{"compound": "CdGeO₃", "space_group": "C2/c", "method": "r²SCAN", "calculated band gap [eV]": 2.18}
{"compound": "N₂ScZr", "space_group": "P6₃/mmc", "method": "HSE", "calculated band gap [eV]": 0.00}
{"compound": "AsKZn", "space_group": "P6₃/mmc", "method": "G0W0 with spin-orbit coupling", "calculated band gap [eV]": 1.27}
{"compound": "Ba₃In₂P₄", "space_group": "C2/c", "method": "DD-r²SCANH with spin-orbit coupling", "calculated band gap [eV]": 2.03}
{"compound": "Li12Pa3NbSe16", "space_group": "C2", "method": "HSE", "calculated band gap [eV]": 1.95}
{"compound": "MgP₂", "space_group": "P2₁/c", "method": "GW (G0W0@r²SCAN)", "calculated band gap [eV]": 1.83}
{"compound": "Ag₂GeMgSe₄", "space_group": "I-4", "method": "HSE", "calculated band gap [eV]": 1.60}
{"compound": "Na8Tl7Ni8GaF48", "space_group": "P312", "method": "HSE", "calculated band gap [eV]": 4.04}
{"compound": "Ag₁₆Al₈B₇S₃₂Tl", "space_group": "I-4", "method": "B3LYP", "calculated band gap [eV]": 2.85}
{"compound": "Ca₂NbNdO₆", "space_group": "Pc", "method": "HSE", "remark": "4f levels left out", "calculated band gap [eV]": 5.26}
{"compound": "wolframite-type NbO₄Sc", "space_group": "P2/c", "method": "HSE", "calculated band gap [eV]": 5.20, "lab value": "band gap 4.8 eV (monoclinic wolframite-type, powder, UV-vis diffuse reflectance)"}
{"compound": "HfN₇Ti₆", "space_group": "R-3", "method": "r²SCAN", "calculated band gap [eV]": 0.00}
{"compound": "Ba₃O₇Ti₂", "space_group": "I4/mmm", "method": "HSE", "calculated band gap [eV]": 3.39}
{"compound": "AsBi₃Ga₄", "space_group": "I-42m", "method": "HSE", "calculated band gap [eV]": 0.00}
{"compound": "Bi₁₆InO₄₈Sc₁₅", "space_group": "R3", "method": "r²SCANh", "calculated band gap [eV]": 4.25}
{"compound": "Ag₂₄F₄₈InMg₇", "space_group": "P-1", "method": "HSE", "calculated band gap [eV]": 0.00}
{"compound": "Ca₂O₆TiW", "space_group": "P2₁/c", "method": "r²SCANh", "calculated band gap [eV]": 0.57}
{"compound": "B₂MgO₄", "space_group": "C2/c", "method": "HSE", "calculated band gap [eV]": 8.68}
{"compound": "TiVGeC", "space_group": "P-3m1", "method": "r²SCAN", "calculated band gap [eV]": 0.00}
{"compound": "Ba₂Cu₅Pt₅", "space_group": "Pmmm", "method": "r²SCAN", "calculated band gap [eV]": 0.00}
{"compound": "AlBi₃O₆", "space_group": "Cmc2₁", "method": "HSE", "calculated band gap [eV]": 3.57}
{"compound": "CuO₃Ta", "space_group": "R-3c", "method": "r²SCAN", "calculated band gap [eV]": 0.90, "lab value": "band gap 2.23 eV (powder, diffuse reflectance)"}
{"compound": "CdS₃Zn₂", "space_group": "Cc", "method": "G0W0 with spin-orbit coupling", "calculated band gap [eV]": 3.13}
{"compound": "HgK₂SnTe₄", "space_group": "I-42m", "system": "start: r²SCAN", "method": "GW (G0W0@r²SCAN)", "calculated band gap [eV]": 1.41}